Formula	Space group	System	lab value	Theory	Remark	Computed bandgap energy [eV]
Sr₄Ni₈GaSiGe₂	Pm, No. 6	-	-	r²SCAN	-	0.00
Ca-Pd-Bi compound Ca₂Pd₂Bi	-	slab model of the (100) surface, ~8 Å thick, indexed on the ordered crystal's axes, outermost Ca replaced by Sr	-	HSE	-	0.00
Al₂Se₃ (aluminum selenide)	I4₁md, No. 109	-	Al2Se3 (wurtzite, P63mc): band gap = 3.1 eV (298 K)	DSH	-	4.19
CdNiF₄ (cadmium nickel fluoride)	-	slab model of the (010) surface, t_film ≈ 10 Å, surface ∥ parent {110}_tet	-	HSEsol	-	3.87
K2LiScCl6	I4/m	(100) surface, 13.8 Å film	-	HISS	-	5.69
Ga₂O₃ (gallium oxide)	Pbcn, No. 60	(100) surface, 11.0 Å thick film	bulk Ga2O3 (β, C2/m): optical gap = 4.7 eV (single crystal, (100) face, UV transmission)	HISS	-	5.06
NbNiSn	F-43m	-	-	HSE	-	0.00
CaMoO₄ (calcium molybdenum oxide)	I4₁/amd, No. 141	(110) surface, 7.8 Å thick film	bulk CaMoO4 (tetragonal scheelite, I41/a): band gap = 3.79 eV (powder, UV-vis diffuse reflectance)	HSE	-	5.30
Ru5PdGa6	Immm	(001) surface, 12.7 Å film	-	HSE12s	-	0.00
Sc4RhPt2Zn	R-3m	(10-10) surface, 5.3 Å film	-	HSE	-	0.00
B8 AlP	-	(11-20) surface, 10.7 Å thick film	bulk AlP (F-43m): band gap = 2.42 eV (298 K)	r2SCAN+D4	-	0.00
Ag₅SnSe₆ (silver tin selenide)	C2/m, No. 12	(010) surface, 5.8 Å thick film	-	HSE	-	0.00
CdHg2SeTe2	Cmc21	(010) surface, 7.8 Å film	-	HSE	-	1.58
RhCoP	P4/nmm	-	-	HSE	-	0.00
PtNi₃Ge₂Si₂	P4mm, No. 99	-	-	GGA-PBEsol	-	0.00
α-Mg₂C₃	-	(100) surface, 13.2 Å thick film	-	HSE	-	1.97
Ag₂CdSiSSe₃	Cm, No. 8	-	-	HISS	-	1.90
Eu2RuH6	Fm-3m	(110) surface, 10.4 Å film	-	GGA-PBEsol	-	0.00
CuTiGe (copper titanium germanide)	I4/mmm, No. 139	(001) surface, 13.0 Å thick film	-	HSE	-	0.00
HfNb₂Ge (hafnium niobium germanide)	-	slab model of the (001) surface, ~8 Å thick, indexed on the ordered crystal's axes, outermost Nb replaced by Zr	-	HSE	-	0.00
HfTi₂Sb (hafnium titanium antimonide)	Cmcm, No. 63	-	-	GGA-PBEsol	-	0.00
NaTmS₂O₈	P2₁/m, No. 11	(010) surface, 10.3 Å thick film	-	HSE	-	4.62
CaAu4Cd2	I4/mmm	(100) surface, 7.1 Å film	-	v2-sregTM	-	0.00
Ir₃Si₂ (iridium silicide)	P-3m1, No. 164	(11-20) surface, 6.0 Å thick film	-	LDA	-	0.00
V-Ag-Al compound VAgAl₂	P4/mmm, No. 123	(110) surface, 3.9 Å thick film	-	GGA-PBEsol	-	0.00
PdPt₃S₈ (palladium platinum sulfide)	C2/m, No. 12	-	-	r²SCAN	-	0.00
MgZn₂S₂Se	Imm2, No. 44	(100) surface, 5.8 Å thick film	-	BEEF-vdW	-	2.26
perovskite InCrO₃	-	-	-	HSE	not the ground state	2.80
Mg-Y-Zn-Al compound MgY₄Zn₂Al	R-3m, No. 166	(10-10) surface, 7.3 Å thick film	-	r²SCAN	-	0.00
Pd₂Te (palladium telluride)	-	slab model of the (001) surface, thickness of about 12 Å, with substitution of the outermost Pd by Ni	-	r²SCAN	-	0.00
Ni5Ge	Cmme	(110) surface, 4.0 Å film	-	GGA-PBEsol	-	0.00
InAlAsSb	Pmn2₁, No. 31	(110) surface, 3.7 Å thick film	-	SCAN+rVV10	-	1.79